First-principles data

[HSE] Ga2KPS6 [No. 1]: calculated direct band gap = 4.13 eV, calculated Eg^SOC = 4.02 eV, theoretical density = 2.76 g/cm³, energy relative to the most stable decomposition products = 9 meV/atom
[HSE] W12Sc7FeO48 [No. 1]: calculated direct band gap = 4.37 eV
[HSE] SnZnNa2S4 [No. 7]: calculated direct band gap = 3.25 eV, calculated Eg^SOC = 3.22 eV [observed: SnZnNa2S4 (tetragonal, I-4): band gap = 3.1 eV]
[HSEsol] MgZrMo3O12 (magnesium zirconium molybdate) [No. 33]: calculated direct band gap = 5.09 eV, theoretical density = 3.28 g/cm³, energy relative to the most stable decomposition products = -10 meV/atom
[HSE] orthorhombic lanthanum dititanate [No. 36]: calculated direct band gap = 4.71 eV, theoretical density = 5.80 g/cm³, energy relative to the most stable decomposition products = 8 meV/atom [observed: La2Ti2O7 (monoclinic layered perovskite, P21): density = 5.78 g/cm³ (theoretical density from unit cell); La2Ti2O7 (monoclinic perovskite, P21): band gap = 3.8 eV]
[HSE] MgCa3Te4 [No. 123]: calculated direct band gap = 2.24 eV
[HSE] CaB2N2H10 [C2]: calculated direct band gap = 5.81 eV
[HSE] AlGaAg2O4 [No. 164]: calculated direct band gap = 3.79 eV, calculated Eg^SOC = 2.41 eV
[HSE] ZnCdTe2 [No. 122]: calculated direct band gap = 1.78 eV, theoretical density = 5.62 g/cm³, energy relative to the most stable decomposition products = 5 meV/atom
[HSE] NaH8BC4O4 [No. 15]: calculated direct band gap = 6.17 eV
[r²SCAN] MgSn(BO3)2 [R-3]: calculated direct band gap = 4.78 eV
[HSEsol] ZrAg4Se4 [No. 121]: calculated direct band gap = 2.29 eV, calculated Eg^SOC = 1.78 eV, theoretical density = 6.12 g/cm³, energy relative to the most stable decomposition products = 20 meV/atom
[HSE] MgLu2Te4 [No. 227]: calculated direct band gap = 1.36 eV, calculated Eg^SOC = 1.03 eV
[HSE] Mg9Si5 [P63/m]: calculated direct band gap = 0.45 eV
[HSE] SnLuSbO6 [No. 149]: calculated direct band gap = 4.81 eV
[HSE] CdCN2 (cadmium carbodiimide) [No. 166]: calculated direct band gap = 3.70 eV, calculated Eg^SOC = 3.63 eV
[r²SCAN] K2SrTa2O7 [I4/mmm]: calculated direct band gap = 3.06 eV
[HSE] Si2Se [No. 63]: calculated direct band gap = 0.50 eV
[HSE] NbHg7Tl16Te16 [No. 1]: calculated direct band gap = 0.92 eV
[HSE] NiTeO3 (nickel(II) tellurite) [No. 62]: calculated direct band gap = 3.83 eV, theoretical density = 6.68 g/cm³, energy relative to the most stable decomposition products = 58 meV/atom
[HSE] VZn2BiO6 [No. 2]: calculated direct band gap = 4.08 eV, calculated Eg^SOC = 3.99 eV [observed: band gap = 2.4 eV (powder, diffuse reflectance)]
[r2SCAN+rVV10] Cd2SeS [No. 156]: calculated direct band gap = 1.19 eV
[HSE] HgInAsSe [R3m]: calculated direct band gap = 0.17 eV, theoretical density = 6.73 g/cm³, energy relative to the most stable decomposition products = -10 meV/atom
[HSE] InCa2AsN4 [No. 31]: calculated direct band gap = 2.19 eV, calculated Eg^SOC = 2.19 eV, theoretical density = 4.44 g/cm³, energy relative to the most stable decomposition products = 136 meV/atom
[HSE] ScAg3Cl6 [No. 148]: calculated direct band gap = 4.33 eV, calculated Eg^SOC = 4.23 eV
[HSE] In3GaO6 [Ia-3]: calculated direct band gap = 2.83 eV
[HSE] Cu2CaS2 [No. 164]: calculated direct band gap = 2.42 eV
[r2SCAN+rVV10] MnBaSbF [No. 129]: calculated direct band gap = 1.11 eV
[PBE0] Hf7Sr2O16 [No. 148]: calculated direct band gap = 7.10 eV, theoretical density = 8.92 g/cm³, energy relative to the most stable decomposition products = -1 meV/atom
[HSE] Ti2SrO5 [No. 5]: calculated direct band gap = 4.18 eV
[r²SCAN] MoBa3O6 [No. 14]: calculated direct band gap = 2.67 eV
[HSE] CsClF2 [R-3m]: calculated direct band gap = 5.53 eV